Calculated properties

Compound  Space group  experiment  Method  Remark  Debye temperature from elastic wave velocities [K]
Ti$_2$NbSn  Cmcm, No. 63  -  DFT-PBEsol  -  368.4
LuAlO3  P21/m  -  DFT (r2SCAN)  -  474.9
MgCd$_4$Se$_2$Te$_3$  R3m, No. 160  -  DFT-PBEsol  -  170.5
CaRh$_2$C$_2$  Fddd, No. 70  -  DFT-PBEsol  -  370.9
Sr2AgAuO4  C2/m  -  MACE-MPA-0+D3(BJ) (machine-learned potential)  -  282.7
V$_2$In  I4/mmm, No. 139  -  DFT-PBEsol  -  454.6
SrSi2  P-3m1  SrSi2 (P4332): Debye temperature 380 K (polycrystal, from elastic constants, quoted from Hashimoto et al.)  PET-OMat-S (machine-learned potential)  -  387.2
TaNbRh$_2$Pt$_2$Zn$_2$  C222, No. 21  -  hybrid DFT (HSE06)  -  353.1
RhNiAl$_2$  Pmma, No. 51  -  SevenNet-l3i5 (machine-learned potential)  -  348.8
La$_4$S$_4$TeSe  C2/m, No. 12  -  DFT-PBEsol  -  185.5
Ta$_5$Pt  C2/m, No. 12  -  DFT-PBEsol  -  278.8
CuRh3  I4/mmm  -  HISS  -  446.8
CsMg$_4$P$_2$As  P4/mmm, No. 123  -  DFT-PBEsol  -  284.1
B4PAs2Sb  Pmm2  -  GFN1-xTB (tight binding)  -  646.6
TaAu2Cu  P4/mmm  -  DFT-PBEsol  -  242.4
Ba$_2$Cu$_3$O$_5$  Cmmm, No. 65  -  SevenNet-0 (machine-learned potential)  -  353.9
4H-silicon carbide  -  Debye temperature 1300 K (4H, 300 K)  DFT-PBEsol  -  1144
MoZr$_{2}$CN  No. 5  -  DFT-PBEsol  -  564.9
CuInSTe  I212121  -  DFT (r2SCAN)  -  233.0
Hf$_4$Nb$_4$AlIn  Cmmm, No. 65  -  DFT-PBEsol  -  268.8
Fr$_2$AgBiBr$_3$Cl$_3$  Fmm2, No. 42  -  PET-MAD-S 1.6 (machine-learned potential)  -  142.0
NbVMo  P3m1, No. 156  -  DFT-PBEsol  -  362.0
MoPtNi2  I-4m2  -  hybrid DFT (HSE06)  -  400.2
La2AlSi2  Immm  -  DFT (LDA)  -  360.6
fergusonite yttrium niobate  C2/c, No. 15  -  DFT-PBEsol  -  505.7
Ba$_2$Au  Fm$\bar{3}$m, No. 225  -  DFT-PBEsol  -  100.4
TaNiGa  P$\bar{6}$m2, No. 187  -  DFT-PBEsol  -  384.1
Ga$_2$AlAsSb$_2$  P3m1, No. 156  -  DFT-PBEsol  -  278.4
PtPd$_2$Cu  P4/mmm, No. 123  -  DFT-PBEsol  -  302.9
In4BAs5  Imm2  -  DFT-PBEsol  -  259.7
TiZrInGa  P4mm  -  DFT-PBEsol  -  359.7
ZrTiCl6  Fm-3m  -  DFT-PBEsol  not the ground state  341.9